Simulation summary

At the WC level, osbornite (titanium mononitride) (under uniaxial strain of +1% in the [001] direction) shows a near-Fermi-level density of states (DOS, window half-width ≈ 0.2 eV) of 0.425 states/eV per atom and an average Fermi velocity of 7.015 10⁵ m/s.
At the DFT (PBEsol) level, tungsten(VI) oxide (Pm-3m, no. 221) (+1.5% (110) biaxial strain) shows a D_calc of 6.883 g/cm³, a mean nearest-neighbour (NN) spacing of 1.910 Å, a smallest first-neighbour distance of tungsten of 1.904 Å, a maximum distance from W to its first-shell neighbors of 1.929 Å and an εzz (z normal to the (110) plane) of -1.149 %. As measured, unstrained WO3 (P21/c) has a density of 7.16 g/cm³ (crystalline, approximate).
According to rev-vdW-DF2, CoAgTe4 (P2/m) (+1.5% biaxial strain in the (001) plane, other dimensions held) has a mean nearest-neighbour (NN) spacing of 2.609 Å, a smallest first-neighbour distance of cobalt of 2.545 Å and a maximum distance from Co to its first-shell neighbors of 2.607 Å.
According to DFT (PBE), Pt1 Si4 Ta2 W1 (Pm, no. 6) (under uniaxial strain of -1.5% in the [010] direction) has a unit-cell parameter a of 4.762 Å, a cell parameter along the b axis of 4.119 Å, a lattice constant c of 6.266 Å, a D_calc of 11.68 g/cm³, a mean nearest-neighbour (NN) spacing of 2.504 Å and a smallest first-neighbour distance of tungsten of 2.457 Å.
At the PET-MAD-S 1.6+D3(BJ) (machine-learned potential) level, 4H-silicon carbide (P63mc, no. 186) (under uniaxial strain of -1% in the [0001] direction) shows an atomic volume of 10 Å³/atom. In experiments on unstrained SiC (24-layer polytype, R3m), the volume is 10.37 Å³/atom (diffraction).
According to DFT (PBEsol), ordered ZnSe0.5Te0.5 (P2, no. 3) (+2.4% (100) biaxial strain) has an elastic strain energy of 8.536 meV atom⁻¹ and an average in-plane normal stress (+ tensile, − compressive) of 2.442 GPa.
At the rSCAN level, Ni3Te2 (P21/m) (+1% biaxial strain in the (001) plane, other dimensions held) shows a near-Fermi-level density of states (DOS, window half-width ≈ 0.2 eV) of 0.771 states/eV per atom.
According to PET-OMat-S (machine-learned potential), manganese(II) selenide (P63/mmc, no. 194) has a G_Hill of 27.61 GPa, an E_VRH of 62.53 GPa, a Poisson's ratio (Voigt–Reuss–Hill average) of 0.133, a longitudinal sound speed in the polycrystalline material of 3.348 km/s, a transverse wave speed cT in a polycrystalline solid of 2.179 km/s and an elastic Debye temperature θD of 266.0 K. In the lab, MnSe (cubic, Fm-3m) shows a Debye temperature of 360 K.
At the DFT (PBEsol) level, Mo1 Ni2 Sn1 (Fm-3m, no. 225) shows a total magnetic moment per atom of 0.3 μB/atom.
At the DFT (PBEsol) level, Pt1 Y1 Zn1 (I4mm, no. 107) (+2.25% shear deformation between [001] and [100]) shows a near-Fermi-level density of states (DOS, window half-width ≈ 0.2 eV) of 0.447 states/eV per atom, an average Fermi velocity of 5.195 10⁵ m/s, an elastic strain energy of 0.904 meV atom⁻¹ and a shear stress component of 0.689 GPa.
At the vdW-DF-C09 level, Fe1 K1 La1 O6 Ta1 (F-43m, no. 216) shows a total magnetic moment per atom of 0.5 μB/atom.
At the PET-OMAD-S (machine-learned potential) level, dhcp palladium (relaxed from P63/mmc) shows a G_Hill of 31.94 GPa, an E_VRH of 90.95 GPa and a total energy with respect to the face-centered cubic phase of 14.20 meV atom⁻¹. Measurements on Pd (Fm-3m) find a shear modulus of 43 GPa (polycrystal, coarse-grained, fully dense) and a Young's modulus of 121 GPa.
At the HSE06@PBE level, Ge1 Mg1 N1 P1 (P3m1, no. 156) (+2% strain along [11-20], no Poisson relaxation) shows a calculated Eg^dir of 2.718 eV.
At the DFT (LDA) level, MgZnCu (Imma) (+3.6% uniaxial strain along [100], other dimensions held) shows a near-Fermi-level density of states (DOS, window half-width ≈ 0.2 eV) of 0.242 states/eV per atom.
At the optB88-vdW level, Co1 Ni1 Pt1 W1 (Pmmm, no. 47) (lattice fixed to that of FeCoPtNi) shows a total magnetic moment per atom of 0.0 μB/atom.
According to PET-OMat-S (machine-learned potential), Hf3 N6 Ti2 Zr1 (P-1, no. 2) (-1.6% (001) biaxial strain) has an elastic strain energy of 7.805 meV atom⁻¹ and an average in-plane normal stress (+ tensile, − compressive) of -7.153 GPa.